HSE06 gives Li2CaGeSe2S2 [Fmm2] a formation energy from the elements of -1.26 eV per atom.
WC predicts that cubic Fe2SnGe [Fm-3m] has an electronic density of states near the Fermi level (within about 0.2 eV) of 0.571 states/eV per atom and a mean Fermi velocity ⟨vF⟩ of 2.167 10⁵ m/s.
r²SCAN predicts that cubic Nb3CrRu4 [Im-3m] has a formation energy from the elements of -0.23 eV per atom.
HSE06 predicts that cubic V6NiPt [Pm-3] (on the lattice of Ta6NiPt) (remark: without LO-TO splitting) has a highest Γ-point phonon frequency of 208 cm^-1.
HSE06 gives cubic Ni2CuSb [Fm-3m] (remark: without LO-TO splitting) a highest Γ-point phonon frequency of 214 cm^-1.
r²SCAN predicts that trigonal Mg2PbS3 [P-3m1] has a volume of 20.4 Å^3/atom.
PET-OMAD-S (machine-learned potential) gives BaAgZn2Ga [Imm2] an incompressibility of 52 GPa.
GGA-PBEsol gives tetragonal AgCuAl2Te4 [I-42m] an effective mass of electrons of 0.09 mₑ.
LDA gives monoclinic RbK2InCl4 [P2/m] a formation energy from the elements of -1.81 eV per atom.
r²SCAN predicts that trigonal Al4N3P [P3m1] (at 6 GPa) has a volume of 12.0 Å^3/atom.
HSE06 predicts that rhombohedral NbInO2 [R-3m] has a minimum optical phonon frequency ω_min at the Γ point (imaginary modes negative) of 46.55 cm^-1.
In experiments on Cs2LiGaF6 (P-3m1), the volume is 17.20 Å³/atom (diffraction). GGA-PBEsol gives cubic Cs2LiGaF6 [Fm-3m] a volume of 15.3 Å^3/atom.
MACE-MPA-0 (machine-learned potential) gives trigonal Mg2V4CN [P-3m1] a volume of 13.0 Å^3/atom.
GGA-PBEsol gives tetragonal BaGa2Sb [P4mm] a volume of 28.6 Å^3/atom.
LDA predicts that monoclinic CuAl2 [P21/m] has an electronic density of states near the Fermi level (within about 0.2 eV) of 0.277 states/eV per atom.
LDA predicts that cubic Cs2MoBr6 [Fm-3m] has a net magnetic moment μ of 0.22 μ_B/atom.
GGA-PBEsol predicts that Ce3CrN [Pm-3m] has a theoretical band gap of 0.00 eV.
PBEsol+SOC gives δ-AuSn [P63/mmc] (+1.2% biaxial strain in the (0001) plane) an electronic density of states near the Fermi level (within about 0.2 eV) of 0.344 states/eV per atom and a mean Fermi velocity ⟨vF⟩ of 11.00 10⁵ m/s.
Experiment gives unstrained TaNO (P21/c) a volume of 10.76 Å³/atom (diffraction). r²SCAN gives δ-TaNO (-3% biaxial strain in the (001) plane) a volume of 12.9 Å^3/atom.
rVV10 predicts that monoclinic Ti3Se2S4 [C2/m] has a volume of 20.6 Å^3/atom.
HSE06 gives monoclinic CuBi2MnO6 [C2/m] (remark: not the ground state; doubtful) an orientationally averaged effective hole mass (harmonic average) of 1.166 mₑ.
When Lu2C3N6 (R-3c) is measured, the volume is 15.13 Å³/atom (293 K, diffraction). MS-PBEl predicts that rhombohedral Lu2C3N6 [R-3c] (remark: doubtful: the cell isn't fully relaxed) has a volume of 15.6 Å^3/atom.
mBEEF gives CaZnTa2N2O4 [I-42m] a volume of 11.7 Å^3/atom.
AM05 gives monoclinic KNaYScSe4 [P2/m] a mean clamped-ion dielectric constant of 6.308 and a directionally averaged long-wavelength refractive index of 2.512.